DFT results

GdSH (P-6m2, #187) was studied in r²SCAN, where its volume equals 15.7 Å³/atom.
Within r2SCAN0, Ga4AlBAs6 (P3m1, #156) (at the lattice parameters of Ga4AlBP6) is found to have a theoretical band gap of 1.90 eV.
When SnS0.75Se0.25 (alloy, orthorhombic, Pnma) is measured, the smallest direct gap is 1.2 eV (film, UV-Vis transmission). Sn4S3Se (Amm2, #38) (under 3 GPa) was studied in HSE, where its theoretical band gap equals 0.28 eV.
Within PET-OMat-S (machine-learned potential), FeCo3N (Pm-3m, #221) (uniaxial strain ∥ [110]: +1.2%) is found to have an energy relative to the unstrained cell of 0.792 meV/atom and a uniaxial stress, positive in tension of 2.135 GPa.
Ti2ZrSe5Te (P3m1, #156) was studied in r2SCAN+rVV10, where its volume equals 24.3 Å³/atom.
Ba3SnTe4 (Pmm2, #25) was studied in r²SCAN, where its bulk modulus equals 30 GPa.
Na3SeO4F (I4/mcm, #140) was studied in GGA-PBEsol (remark: doubtful), where its hole mass (harmonic mean over directions) equals 2.389 m_e.
Within BLYP, V6Ga2C (I4/mmm) is found to have a density of states within about 0.2 eV of the Fermi level of 0.863 states/eV per atom.
Rb2AgRuF6 (Fm-3m) (on the lattice of Rb2KRuF6) was studied in GGA-PBEsol, where its spin polarisation near the Fermi level equals -99.98 % and its largest spin moment on one atom equals 0.818 μB.
Within GGA-PBEsol, gallium antimonate (Pnc2, #30) is found to have an elastic Debye temperature of 572.9 K.
Within GGA-PBEsol, NaBe2Zn2P3 (R-3m) (R-3m order with 100% unlike pairs) (remark: doubtful: the gap is so narrow that the bands may be crossed or inverted) is found to have a theoretical band gap of 0.09 eV.
IrSn (P21/c) was studied in GGA-PBEsol, where its lattice constant a equals 5.081 Å, its lattice constant b equals 5.068 Å, its lattice constant c equals 6.124 Å, its density equals 14.86 g/cm³, its mean distance to the nearest neighbour equals 2.687 Å and its β of the conventional cell equals 118.2 °.
Cs4CdAs2 (R-3m) was studied in GGA-PBEsol, where its elastic constant C13 equals 6.16 GPa, its elastic constant C33 equals 29.13 GPa, its elastic constant C44 equals 3.73 GPa, its Poisson's ratio (Hill average) equals 0.308, its longitudinal speed of sound in a polycrystal equals 2.220 km/s and its transverse speed of sound in a polycrystal equals 1.170 km/s.
RuTeCl (P1) was studied in N12 (remark: doubtful: it includes the strain energy of another functional's geometry), where its energy relative to the C2/m order equals -1.120 meV/atom.
Within r²SCAN, wurtzite tin carbide is found to have a formation energy of 0.69 eV/atom.
Within r²SCAN, Ce2CuRuSi2 (P-4m2, #115) (ε_biax = +1.5% in the (001) plane) is found to have a net magnetic moment of 0.45 μB/atom.
In experiments on AgAlS2 (chalcopyrite, I-42d), the density is 3.94 g/cm³. silver aluminum disulfide (Amm2, #38) was studied in r²SCAN, where its density equals 3.908 g/cm³, its mean distance to the nearest neighbour equals 2.302 Å, its lattice constant a equals 8.038 Å, its lattice constant b equals 7.649 Å, its lattice constant c equals 11.00 Å and its mean distance from the S site to its 4 nearest neighbours equals 2.434 Å.
Within r²SCAN, Ba2Zn2GeSn (P-6m2) (-3% uniaxial strain along [0001]) (remark: doubtful) is found to have an energy relative to the unstrained cell of 4.148 meV/atom.
Within r2SCAN+rVV10, Ti3VSe3Te5 (P3m1, #156) is found to have a net magnetic moment of 0.08 μB/atom.
Within r2SCAN+SOC, Ti2V2Si4As3P (I4mm, #107) is found to have a density of states within about 0.4 eV of the Fermi level of 0.339 states/eV per atom.
Within HSE06+D3(BJ), HfH2S2 (C2/m) (on the lattice of HfH2Se2) is found to have a theoretical band gap of 2.51 eV.
Within SCAN, Ru2PtAl3 (P4/mmm, #123) (under 10 GPa) is found to have a density of states within about 0.2 eV of the Fermi level of 0.423 states/eV per atom.
PbCdSnS3 (P3m1, #156) was studied in N12-SX, where its theoretical smallest direct gap equals 1.007 eV.
A free-standing 2D crystal of Sb2SeS2 (ε_biax = -1.5% in plane) was studied in r²SCAN, where its mean distance to the nearest neighbour equals 2.523 Å, its height between the outermost atoms equals 5.391 Å, its shortest distance from Sb to its first shell of neighbours equals 2.426 Å and its longest distance from Sb to its first shell of neighbours equals 3.181 Å.
Within DFT-LDA, CsAlTe2 (Immm) (at 8 GPa) is found to have a theoretical smallest direct gap of 1.281 eV.
Experimentally, Fe0.5Ni0.5 (alloy, Fm-3m) has a saturation moment per atom of 1.65 μB (magnetisation). L10 NiFe (P4/mmm) was studied in DFT-LDA, where its net magnetic moment equals 1.51 μB/atom.
C2H8N2 (P21/c) (at 2 GPa) was studied in DFT-LDA, where its mean electron effective mass equals 0.57 m_e.
Within r²SCAN, BeHg6Te7 (R3, #146) is found to have a formation energy of -0.22 eV/atom.
Measurements on NaLiZnS2 (alloy, P-3m1) find a band gap of 3.41 eV (UV-Vis transmission). Within TASK, NaLiZnS2 (P3m1, #156) is found to have a theoretical band gap of 3.54 eV.
Mn6C2O (Cmmm, #65) was studied in GGA-PBEsol, where its formation energy equals -0.22 eV/atom.
Within r²SCAN, Pt16ZrBi (C2/m, #12) is found to have a volume of 16.0 Å³/atom.
In experiments on unstrained BaGa2B2O7 (Cmcm), the volume is 12.36 Å³/atom (diffraction). Within r²SCAN, BaGa2B2O7 (Cmcm, #63) (ε_biax = -1.5% in the (001) plane) is found to have a volume of 12.2 Å³/atom.